DFT results

hexagonal BaTiO3 (P63/mmc) by PET-OMat-S (machine-learned potential) → cell volume per atom 13.6 Å³ per atom; vs experimental value: volume 13.21 Å³/atom (296 K, diffraction)
rhombohedral Ge₃C (R3m, No. 160) by GFN1-xTB (tight binding) → lowest ω_opt(Γ) (< 0 if imaginary) 62.27 cm^-1
wurtzite GaP, lattice fixed to that of AlP by PET-MAD-S 1.6 (machine-learned potential) → c44 41.30 GPa
C3Si5 (Amm2) by GGA-PBEsol → mass per unit volume 2.996 g/cc, ⟨dNN⟩ 1.827 Å, lattice parameter a 2.828 Å, length of lattice vector b 7.001 Å, unit cell dimension c 9.880 Å, mean distance between the C site and its first-shell neighbors 1.793 Å